crystal	space group	case	functional	volume [Å³/atom]	observed
Hf8Ni4As3P	No. 8	under biaxial strain of +0.75% in the (001) plane	DFT (PBEsol)	16.6	-
Hg4Zn2S3Te3	No. 156	pressure: 4.5 GPa	r2SCAN meta-GGA	26.3	-
Zr6RuRh	No. 139	-	HSE06 hybrid DFT	20.1	-
NaBaAgHfS4	No. 82	-	DFT (PBEsol)	25.0	-
Lu	P63/mmc	+0.75% uniaxial strain along [11-20]	HSE06 hybrid DFT	30.7	unstrained Lu (P63/mmc): volume 29.50 Å³/atom (diffraction)
Pb6S2SeTe3	Pmmm	-	HSE06 hybrid DFT	31.3	-
Ti3ZrBi2P2	P3m1	-	PET-OMat-S (machine-learned potential)	19.8	-
Li4Cu5	No. 139	-	DFT (PBEsol)	12.1	-
Ga6P2AsSb3	No. 156	-	DFT-LDA	24.1	-
AuIF6	No. 225	-	DFT (PBEsol)	21.1	-
PtCoCu6	No. 123	-	EAM (force field)	11.7	-
TiRu2Si	No. 225	-0.5% strain applied along the [110] axis	TM	13.2	-
Ti3C2Si	P63/mmc	-	PET-MAD-S 1.6 (machine-learned potential)	12.1	volume 11.89 Å³/atom (diffraction)
CSe2	Pa-3	at 2 GPa	r2SCAN+D3(BJ)	25.4	-
ScCoZn	No. 74	under biaxial strain of +2% in the (100) plane	r2SCAN meta-GGA	14.9	-
Ga	No. 205	-	WC	18.4	Ga (Cmcm): volume 18.68 Å³/atom (257 K, diffraction)